Compound & Space group & Method & Remark & Result & observed \\
\hline
Ni & Fm$\bar{3}$m, No. 225 & GGA-PBE & - & elastic modulus C$_{12}$ 156.6 GPa; elastic modulus C$_{44}$ 129.5 GPa; maximum site-projected spin moment 0.669 μ_B; polycrystalline Poisson's ratio ν (Hill average) 0.292; longitudinal wave speed c$_L$ in a polycrystal 5.999 km/s; transverse elastic wave velocity in the polycrystal 3.250 km/s & C12 147.3 GPa (fcc), C44 125 GPa (cubic, single crystal, 298 K), ordered moment 0.6 μB (fcc, for Ni, 0 K, neutron diffraction), Poisson's ratio 0.31 (293 K), longitudinal speed of sound 5.8 km/s (isotropic material), transverse speed of sound 3 km/s (isotropic) \\
fcc Fe & - & GGA-PBE & not the ground state & elastic modulus C$_{12}$ 148.6 GPa; elastic modulus C$_{44}$ 184.8 GPa; maximum site-projected spin moment 1.000 μ_B; polycrystalline Poisson's ratio ν (Hill average) 0.227; longitudinal wave speed c$_L$ in a polycrystal 6.740 km/s; transverse elastic wave velocity in the polycrystal 4.006 km/s & C12 122 GPa (γ (fcc), single crystal, 1428 K, adiabatic, approximate), C44 77 GPa (fcc, 1428 K), ordered moment 0.7 μB (fcc, for Fe, metastable fcc phase); Fe (Im-3m): Poisson's ratio 0.293 (293 K, soft), longitudinal speed of sound 5.85 km/s (plate (bulk) velocity), transverse speed of sound 3240 m/s (298 K, Armco iron) \\
face-centered cubic Co & - & GGA-PBE & - & elastic modulus C$_{12}$ 172.8 GPa; elastic modulus C$_{44}$ 149.7 GPa; maximum site-projected spin moment 1.755 μ_B & C12 160 GPa (298 K), C44 92 GPa (298 K); Co (cubic close-packed (fcc), nanocrystalline, Fm-3m): ordered moment 1.8 μB (film, 21.6 nm, for Co, 300 K, SQUID magnetometry) \\
MnCd & Pm-3m & RPBE & not the ground state & elastic modulus C$_{12}$ 59.19 GPa; elastic modulus C$_{44}$ 56.36 GPa; maximum site-projected spin moment 3.883 μ_B; polycrystalline Poisson's ratio ν (Hill average) 0.331 & - \\
MnFePtAl & F-43m & GGA-PBEsol & - & elastic modulus C$_{12}$ 183.2 GPa; elastic modulus C$_{44}$ 132.3 GPa; maximum site-projected spin moment 2.896 μ_B; polycrystalline Poisson's ratio ν (Hill average) 0.323; longitudinal wave speed c$_L$ in a polycrystal 5.475 km/s; transverse elastic wave velocity in the polycrystal 2.799 km/s & - \\
FePd$_3$ & P4/mmm, No. 123 & GGA-PBEsol & not the ground state & elastic modulus C$_{12}$ 90.37 GPa; elastic modulus C$_{13}$ 163.1 GPa; elastic modulus C$_{33}$ 272.4 GPa; elastic modulus C$_{44}$ 103.1 GPa; maximum site-projected spin moment 3.024 μ_B; direction-averaged Drude plasma frequency 6.508 eV & FePd3 (Cu3Au type, Pm-3m): ordered moment 2.73 μB (for Fe, 300 K, neutron diffraction and magnetization) \\
VPd$_3$ & Pm$\bar{3}$m, No. 221 & GGA-PBE & not the ground state & elastic modulus C$_{12}$ 142.9 GPa; elastic modulus C$_{44}$ 109.4 GPa; maximum site-projected spin moment 1.402 μ_B; direction-averaged Drude plasma frequency 4.162 eV; bulk resistivity × MFP, directional mean 8.863 10⁻¹⁶ Ω m²; polycrystalline Poisson's ratio ν (Hill average) 0.299 & - \\
B1 NdSe & - & GGA-PBE & - & elastic modulus C$_{12}$ 26.66 GPa; elastic modulus C$_{44}$ 15.43 GPa; maximum site-projected spin moment 3.261 μ_B; polycrystalline Poisson's ratio ν (Hill average) 0.317; longitudinal wave speed c$_L$ in a polycrystal 3.842 km/s; transverse elastic wave velocity in the polycrystal 1.989 km/s & ordered moment 1.57 μB (cubic, for Nd, 4.2 K) \\
Mn & Im-3m & GGA-PBE & not the ground state & elastic modulus C$_{12}$ 241.8 GPa; elastic modulus C$_{44}$ 140.1 GPa; maximum site-projected spin moment 0.812 μ_B; polycrystalline Poisson's ratio ν (Hill average) 0.393 & Mn (I-43m): ordered moment 0.2 μB (for Mn), Poisson's ratio 0.24 (polycrystal, derived from measured elastic moduli) \\
MnZn$_3$ & Pm$\bar{3}$m, No. 221 & GGA-PBEsol & not the ground state & elastic modulus C$_{12}$ 77.58 GPa; elastic modulus C$_{44}$ 80.84 GPa; maximum site-projected spin moment 2.629 μ_B; polycrystalline Poisson's ratio ν (Hill average) 0.257; longitudinal wave speed c$_L$ in a polycrystal 4.783 km/s; transverse elastic wave velocity in the polycrystal 2.736 km/s & MnZn3 (α): ordered moment 2.5 μB (for Mn, neutron diffraction) \\
MnFeCoAl & F$\bar{4}$3m, No. 216 & GGA-PBEsol & - & elastic modulus C$_{12}$ 195.8 GPa; elastic modulus C$_{44}$ 169.1 GPa; maximum site-projected spin moment 2.277 μ_B; polycrystalline Poisson's ratio ν (Hill average) 0.323 & - \\
L12 Ni$_3$Pt & - & LDA & - & elastic modulus C$_{12}$ 221.1 GPa; elastic modulus C$_{44}$ 150.8 GPa; maximum site-projected spin moment 0.628 μ_B; polycrystalline Poisson's ratio ν (Hill average) 0.322; longitudinal wave speed c$_L$ in a polycrystal 5.460 km/s; transverse elastic wave velocity in the polycrystal 2.801 km/s & - \\
TiCrCN & P4/mmm, No. 123 & GGA-PBE & not the ground state & elastic modulus C$_{12}$ 143.2 GPa; elastic modulus C$_{13}$ 112.6 GPa; elastic modulus C$_{33}$ 507.1 GPa; elastic modulus C$_{44}$ 165.7 GPa; maximum site-projected spin moment 2.199 μ_B; direction-averaged Drude plasma frequency 4.533 eV & - \\
MnCo3 & Pm-3m & GGA-PBEsol & - & elastic modulus C$_{12}$ 114.7 GPa; elastic modulus C$_{44}$ 221.0 GPa; maximum site-projected spin moment 2.148 μ_B; polycrystalline Poisson's ratio ν (Hill average) 0.157; longitudinal wave speed c$_L$ in a polycrystal 6.535 km/s; transverse elastic wave velocity in the polycrystal 4.167 km/s & Co0.75Mn0.25 (alloy, Fm-3m): ordered moment 0.6 μB (for Co, average moment) \\
L10 NiFe & P4/mmm & GGA-PBEsol & - & elastic modulus C$_{12}$ 47.84 GPa; elastic modulus C$_{13}$ 164.4 GPa; elastic modulus C$_{33}$ 340.2 GPa; elastic modulus C$_{44}$ 145.9 GPa; maximum site-projected spin moment 2.570 μ_B; polycrystalline Poisson's ratio ν (Hill average) 0.282 & NiFe (alloy, Fm-3m): ordered moment 2.6 μB (for Fe, neutron diffuse scattering) \\
L12 Fe$_3$Ga & - & GGA-PBE & - & elastic modulus C$_{12}$ 158.0 GPa; elastic modulus C$_{44}$ 119.6 GPa; maximum site-projected spin moment 2.377 μ_B; polycrystalline Poisson's ratio ν (Hill average) 0.344 & Fe3Ga (Fm-3m): ordered moment 1.7 μB (for Fe) \\